First-principles data

DFT-r2SCAN predicts that tetragonal SiGeO4 (I-4) has an E_onset (α = 10 μm⁻¹) of 6.594 eV, a R at 589 nm of 4.754 %, a refractive index at 589 nm of 1.558, an imaginary refractive index (589 nm) of 0.000 and a refractive index at 193 nm of 1.913.

MACE-MPA-0 (machine-learned potential) predicts that tetragonal Nb2MnFeIr2Al2 (P-4m2) (-0.75% biaxial strain in the (001) plane) has a strain energy E_s of 0.733 meV atom⁻¹ and an average in-plane normal stress (+ tensile, − compressive) of -1.077 GPa.

PET-OMat-S (machine-learned potential) gives AgInGa5 (P4/mmm) (remark: doubtful: it relaxed to a cell whose proportions differ from the given one's by over 8%) an elastic constant C44 of 3.52 GPa, a ν_H of 0.439, an aggregate compressional wave velocity V_P of 2.697 km/s, a S-wave velocity of the polycrystalline material of 0.890 km/s and an elastic-constant Debye temperature T_D of 109.2 K.

AM05 gives trigonal CoAu2CuSn4 (P3m1) (remark: doubtful: it includes the strain energy of another functional's geometry) a heat of formation of -0.1 eV/atom.

WC gives tetragonal Pt2CuZn (I4/mmm) a mean atomic volume of 14 Å^3/atom.

revTPSS predicts that Ba2GaFe3O8 (P3) (remark: not the ground state; doubtful: the run may have ended in a false, metastable or unconverged electronic or spin state) has a magnetization M of 0.8 Bohr magnetons per atom.

DFT-PBEsol gives C54 titanium digermanide (Fddd) (-3% uniaxial strain along [010]) an average DOS within approximately ±0.2 eV of the Fermi level of 0.360 states/eV per atom, a strain energy E_s of 13.05 meV atom⁻¹ and a uniaxial stress (+ tensile, − compressive) of -8.891 GPa.

DFT-HSE06 gives orthorhombic Ga2InP2As (Pmm2) a computed minimum direct band gap of 1.556 eV.

r²SCAN+D3(BJ) gives monoclinic ZrS3 (zirconium trisulfide) (P21/m) (+2.25% shear strain between [001] and [010]) a m_h* (harmonic average over directions) of 0.723 m_0, a strain energy E_s of 0.679 meV atom⁻¹ and a shear stress of 0.460 GPa. Measurements on unstrained ZrS3 (P21/m) find a hole mass of 0.49 m_e (along a, nano-ARPES).

LDA+SOC predicts that orthorhombic CsInCuSe2 (Cmme) has a heat of formation of -0.4 eV/atom.

SevenNet-l3i5 (machine-learned potential) predicts that hexagonal Fe2Ag3Ge (P63/mmc) has a heat of formation of 0.5 eV/atom.

DFT-HSE06 gives rhombohedral SrGeF (R-3m) a compression modulus of 58 GPa.

AM05 predicts that monoclinic Ca5MgTe5S (Cm) (remark: doubtful) has an electron band mass of 0.38 m_0.

SevenNet-0+D3(BJ) (machine-learned potential) predicts that rhombohedral ZrTiPt2Si2 (R3m) has a frequency of the lowest Γ-point optical mode (negative values denote imaginary frequencies) of 48.04 cm^-1.

PET-OMAD-S (machine-learned potential) predicts that trigonal Mg3Zn3Se4Te2 (P3m1) has a Voigt–Reuss–Hill shear modulus of 16.59 GPa, a Hill-averaged Young's modulus of 44.67 GPa, an elastic constant C11 of 77.15 GPa, an elastic constant C12 of 36.80 GPa, an elastic constant C13 of 31.32 GPa and an elastic constant C33 of 81.47 GPa.

BEEF-vdW gives trigonal MgCd2SSe2 (P3m1) a heat of formation of -0.8 eV/atom.